Ca4ZnCu5Al2 in Amm2 by vdW-DF2 (remark: doubtful: it includes the strain energy of another functional's geometry) → E_f -0.3 eV/atom
Nb2N in I41/amd by GGA-PBEsol → spectral reflectance at 589 nm 57.26 %, n(589 nm) 4.041, extinction coefficient at 589 nm 3.522, n(193 nm) 1.584, extinction coefficient at 193 nm 2.608
RbCuF6 in R-3 by HSE → calculated band gap 2.7 eV
BaSi4O9 in C2, cell parameters taken from PbSi4O9 by SCAN+rVV10 → calculated direct gap Eg,dir 5.359 eV
VFe6Ni7 in P4/mmm, at 1.5 GPa by GGA-PBEsol → density of states within about 0.4 eV of the Fermi energy 0.869 states/eV per atom, electron spin polarization in an energy window around EF -15.78 %, maximum spin magnetic moment on a single atom 2.478 μ_B
MgBeHg2Te4 in P3m1 by r²SCAN → ΘD (elastic) 165.5 K
B2 MnPd in Pm-3m by HSE (remark: not the ground state) → magnetic moment 2.4 Bohr magnetons per atom
SrRuAl2 in Cmcm by GGA-PBEsol → density of states within about 0.2 eV of the Fermi energy 0.680 states/eV per atom, VRH shear modulus G 28.45 GPa, Hill-averaged Young's modulus 72.89 GPa, polycrystalline Poisson's ratio ν (Hill average) 0.281, speed of sound (longitudinal, polycrystalline) 4.449 km s⁻¹, shear sound speed (polycrystalline) 2.455 km s⁻¹
SrPtGe2 in R-3m by MACE-MPA-0 (machine-learned potential) → VRH shear modulus G 23.75 GPa, Hill-averaged Young's modulus 63.80 GPa, elastic stiffness constant C11 142.7 GPa, elastic stiffness constant C12 76.80 GPa, elastic stiffness constant C13 33.01 GPa, elastic stiffness constant C33 82.04 GPa
beta-MgMoO4, uniaxial [100] strain of +3% by SevenNet-l3i5 (machine-learned potential) → strain energy 3.621 meV per atom, uniaxial stress (+ tensile, − compressive) 2.783 GPa
rock-salt InP by SevenNet-0 (machine-learned potential) → volume per atom 21 Å3/atom [experiment: InP (F-43m): volume 25.27 Å³/atom (diffraction)]
VFeAs2 in Pmc2_1, parallel (FM) spin order by TM → magnetic moment 0.3 Bohr magnetons per atom
InGa4N2As3 in R3m, uniaxial [11-20] strain of +2.4% by GGA-PBEsol → cell parameter a 3.720 Å, cell parameter along the c axis 46.78 Å, ρ 5.652 g/cm³, ⟨dNN⟩ 2.211 Å, smallest first-neighbour distance of gallium 1.927 Å, maximum distance from Ga to its first-shell neighbors 2.462 Å
CsZnP in P-6m2 by GGA-PBEsol → ΘD (elastic) 254.8 K
Ag2ZnCl4 in Aem2 by SevenNet-0 (machine-learned potential) → E_f -0.8 eV/atom
Ti3Pt12Cu in P4/mmm, cell parameters taken from Mn3Pt12Cu by HSE → calculated band gap 0.0 eV